With r2SCAN meta-GGA, we obtain for tetragonal ZnCaSr$_2$Ba (P4/mmm, no. 123) a volume per atom of 47.9 Å3/atom.

Calculations on orthorhombic CuBaAs$_2$ (Cmcm, no. 63) with SevenNet-l3i5 (machine-learned potential) yield a volume per atom of 23.6 Å3/atom.

Calculations on orthorhombic CoIrRuNb (Pmmm, no. 47) with HSE03+SOC yield a volume per atom of 13.6 Å3/atom.

Calculations on Cs4AgAuPAs (Cm) with MS1 yield a volume per atom of 37.1 Å3/atom.

Calculations on monoclinic Cu$_4$Li$_3$NaS$_4$ (C2/m, no. 12) with DFT (PBEsol) yield a volume per atom of 15.2 Å3/atom.

With HSE06 hybrid DFT, we obtain for MnCo4Al2In (Pmmm) (remark: doubtful) a volume per atom of 14.0 Å3/atom.

With r2SCAN+D3(BJ), we obtain for C2HgN2 (I-42d) a volume per atom of 20.0 Å3/atom. Measurements on C2HgN2 (I-42d) find a volume of 20.64 Å³/atom (diffraction).

Calculations on Sr2H3F (Pn-3m) with DFT (PBEsol) yield a volume per atom of 16.1 Å3/atom.

Calculations on PdPtS4Cl4 (P-1) with rVV10 yield a volume per atom of 21.3 Å3/atom.

Calculations on NbPd2Al (P4/mmm) (at 4 GPa) with r2SCAN meta-GGA yield a volume per atom of 14.8 Å3/atom.

With r2SCAN+SOC, we obtain for tetragonal Ni$_2$C (I4/mcm, no. 140) (external pressure of 8 GPa) a volume per atom of 8.4 Å3/atom.

Calculations on rhombohedral ordered Ga$_{0.625}$Al$_{0.375}$Sb (R3m, no. 160) with PET-OMAD-S (machine-learned potential) yield a volume per atom of 28.7 Å3/atom.

With DFT (PBEsol), we obtain for cubic IrRbKCsH$_6$ (F$\bar{4}$3m, no. 216) a volume per atom of 16.2 Å3/atom.

Calculations on tetragonal CuAg$_2$Mg (I4/mmm, no. 139) (-1.2% equibiaxial strain in (110)) with PET-OMAD-S (machine-learned potential) yield a volume per atom of 15.4 Å3/atom.

With BEEF-vdW, we obtain for cubic Si$_4$C$_3$Ge (P$\bar{4}$3m, no. 215) (+0.5% equibiaxial strain in (001)) a volume per atom of 12.9 Å3/atom.

With r2SCAN meta-GGA, we obtain for monoclinic SnAg$_4$Au (C2/m, no. 12) a volume per atom of 18.3 Å3/atom.